| crystal | space group | system | method | average volume per atom [Å^3/atom] | lab value |
|---|---|---|---|---|---|
| CaZn5O6 | C222, No. 21 | - | PBEsol | 12.5 | - |
| IrNiSi2 | Pmc21 | - | r²SCAN-L | 13.3 | - |
| Mg2NiSi | P63/mmc | - | PBEsol | 15.5 | - |
| TiPt3S6Se2 | P3m1 | - | r²SCAN+D3(BJ) | 19.7 | - |
| ordered Cd0.5Zn0.5PbSb2 | I-4, No. 82 | - | LDA | 32.6 | - |
| Sr4NiPtZn2N2 | I4/mmm, No. 139 | - | WC | 20.7 | - |
| MgZn2Te3 | Pmn21 | - | PBEsol | 29.6 | - |
| silicon-III | - | (111) plane strained biaxially by +0.5% | MS1 | 18.4 | unstrained Si (Ia-3): volume 18.26 Å³/atom (diffraction) |
| RbAuH3 | I4/mmm, No. 139 | - | BLYP | 19.0 | - |
| TiNb2Sn | P42/mmc | - | MACE-MPA-0 (machine-learned potential) | 18.7 | - |
| Ag2HgGeS2Se2 | C2, No. 5 | - | MS1 | 24.8 | - |
| MoPt2-type CrNi2 | Immm | - | HISS | 10.3 | - |
| Co3IrSb4Te4 | R3, No. 146 | - | HSE06 | 20.6 | - |
| rhombohedral indium monoselenide | - | - | rev-vdW-DF2 | 29.9 | - |
| Ni2CuAl | Fm-3m, No. 225 | - | PBEsol | 11.2 | - |
| LaIn2NC2 | P-3m1, No. 164 | - | PBEsol | 14.9 | - |